When NaCl-type CsI (under biaxial strain of +3% in the (001) plane, other dimensions fixed) is calculated with PBE+D3(BJ), the calculated min. direct gap is 3.790 eV. Experiment gives unstrained CsI (Pm-3m) a band gap of 6.2 eV.
When LaYAl2O6 [Imm2] is calculated with PBEsol, the calculated min. direct gap is 4.080 eV.
We ran HSE06@PBE on Te6O11Br2 [Cmcm] and found that its calculated min. direct gap is 3.648 eV.
We ran LAK on cubic CsPbF3 and found that its calculated min. direct gap is 3.150 eV.
When ordered YIn0.5Ga0.5O3 [P-6m2] (lattice parameters set to Sc2InGaO6 values) is calculated with HSEsol, the calculated min. direct gap is 4.674 eV.
We ran HSE06@PBE on LiYTe2 [R-3m] and found that its calculated min. direct gap is 2.986 eV.
When ordered Sn0.25Ge0.75Se0.75Te0.25 [Pm] (shear strain of +5.4% between the [100] and [010] directions) is calculated with GW (G0W0 from PBE), the calculated min. direct gap is 0.672 eV.
When wurtzite GaP [P63mc] (+0.5% uniaxial strain along [1-100]) is calculated with TASK, the calculated min. direct gap is 2.291 eV. As measured, GaP (wurtzite, P63mc) has a band gap of 2.13 eV (nanostructure, 4 K).
We ran PBE0@PBE on RbOH [P21/m] and found that its calculated min. direct gap is 5.769 eV.
When ordered Sn0.375Si0.125Ge0.5 [P3m1] (-1.2% (11-20) biaxial strain) is calculated with PBE0 (remark: doubtful: the step to a band edge, which was taken from another method's bands, may not hold here), the calculated min. direct gap is 0.826 eV.
When antifluorite Na2Se [Fm-3m] (+2% biaxial strain in the (110) plane, other dimensions held) is calculated with GW (G0W0 from PBE), the calculated min. direct gap is 3.367 eV.
We ran GFN1-xTB (tight binding) on ordered WSe1.75Te0.25 [Cm] (ε = +1.6% along [010], all other strain components zero) and found that its calculated min. direct gap is 1.450 eV.